First-principles data

With WC, we obtain for HfRhPtZn in I-4m2 an electronic DOS in a window of about ±0.2 eV centered on the Fermi energy of 0.282 states/eV per atom and a mean Fermi velocity ⟨vF⟩ of 7.353 10⁵ m/s.

With HSE, we obtain for V4In2CO in P-3m1 a heat of formation of -0.6 eV/atom.

With GGA-PBEsol, we obtain for SnGe6C in Pm an average volume per atom of 21 Å3/atom.

With GGA-PBEsol, we obtain for NiSiO3 in R3c a C33 of 414.8 GPa, a C44 of 140.7 GPa, a maximum site-projected spin moment of 1.545 μB, a Poisson's ratio (Voigt–Reuss–Hill average) of 0.258, an isotropic aggregate VP of 9.154 km/s and a polycrystalline transverse sound velocity of 5.227 km/s.

With LDA, we obtain for Ta3W2 in I4/mmm an electronic DOS in a window of about ±0.2 eV centered on the Fermi energy of 0.874 states/eV per atom.

Calculations on PtSi4C4Sn in P3m1 (+1.5% biaxial strain parallel to (11-20)) with r²SCAN yield a lowest optical phonon frequency at Γ (imaginary shown as negative) of 55.07 1/cm.

With PET-MAD-S 1.6 (machine-learned potential), we obtain for B8 BaO (initial symmetry P63/mmc) an energy relative to the rock-salt phase of 21.37 meV atom⁻¹.

With AM05, we obtain for CdHg3ZnS5 in R3m a heat of formation of -0.3 eV/atom.

Calculations on LiInTe2 in P-3m1 (pressure: 4 GPa) with MACE-MPA-0 (machine-learned potential) yield an average volume per atom of 25 Å3/atom.

Calculations on W2RuN in P-6m2 with HSEsol yield a calculated energy gap of 0.0 eV.

Calculations on Heusler TiPd2Sn in Fm-3m with PET-OMat-S (machine-learned potential) (remark: without LO-TO splitting) yield a highest-frequency Γ mode without LO–TO splitting of 172 1/cm.

With PET-OMat-S (machine-learned potential), we obtain for InGa2Al2N5 in R3m a lowest optical phonon frequency at Γ (imaginary shown as negative) of 72.12 1/cm, a mean κ_lat (T = 300 K) of 70.18 W/mK, a κL perpendicular to c at 300 K of 89.72 W/mK and an orientation-averaged phonon thermal conductivity at 300 K for isotopically pure material of 75.18 W/mK.

With r²SCAN, we obtain for Ag2GaBSSe3 in P1 (remark: without LO-TO splitting) a highest-frequency Γ mode without LO–TO splitting of 596 1/cm.

With optB86b-vdW, we obtain for In2AuAlSb2P2 in P1 a harmonic average of the effective mass of holes over crystal directions of 0.473 m_e.

Calculations on Ta2WAl in Fm-3m with PET-OMAD-S (machine-learned potential) yield an average volume per atom of 16 Å3/atom.

Calculations on rocksalt SrSe in Fm-3m (-2.4% biaxial strain parallel to (001)) with mBEEF yield an average volume per atom of 30 Å3/atom. In the lab, unstrained SrSe (Fm-3m) shows a volume of 30.23 Å³/atom (diffraction).